DFT results

According to HSE06, trigonal TlCdInBr6 in P312, trigonal has a volume per atom of 36 Å^3/atom. According to PBEsol, tetragonal WPt3Cu2 in P4/mmm, tetragonal has a volume per atom of 14 Å^3/atom. At the r2SCAN level, MnRhCoZn in F-43m (remark: doubtful) shows a volume per atom of 13 Å^3/atom. At the LDA level, tetragonal ordered Zn0.5Cd0.5SnSb2 in I-4, tetragonal shows a volume per atom of 32 Å^3/atom. At the PBEsol level, Ca2SiGeO6 in Fm-3m shows a volume per atom of 10 Å^3/atom. According to PET-OMat-S (machine-learned potential), monoclinic Zr3Au2Zn4 in C2/m, monoclinic has a volume per atom of 18 Å^3/atom. At the rVV10 level, trigonal Nb2Se3 in P3m1, trigonal shows a volume per atom of 21 Å^3/atom. In experiments on Nb2Se3 (P21/m), the volume is 20.02 Å³/atom (diffraction). According to EAM (force field), orthorhombic FeNiPt in Cmcm, orthorhombic has a volume per atom of 12 Å^3/atom. At the PET-OMAD-S (machine-learned potential) level, cubic W3Pt in Pm-3n, cubic shows a volume per atom of 15 Å^3/atom. According to r2SCAN, tetragonal Hf5In in P4/mmm, tetragonal has a volume per atom of 22 Å^3/atom. According to MS1, Cr3Pd in Pm-3n has a volume per atom of 12 Å^3/atom. According to MACE-MPA-0 (machine-learned potential), cubic NbMnRuAl in F-43m, cubic has a volume per atom of 14 Å^3/atom. According to PET-OMat-S (machine-learned potential), YbVO4 in I41/amd has a volume per atom of 13 Å^3/atom. Experiment gives it a volume of 12.87 Å³/atom (diffraction). According to HSE06, monoclinic ordered SrYAuSe1.5S1.5 in Pm, monoclinic has a volume per atom of 25 Å^3/atom. At the PBEsol level, cubic perovskite BaNbO3 shows a volume per atom of 13 Å^3/atom. Experiment gives it a volume of 13.18 Å³/atom (diffraction). At the r2SCAN level, tetragonal AuCu2 in I4/mmm, tetragonal shows a volume per atom of 14 Å^3/atom.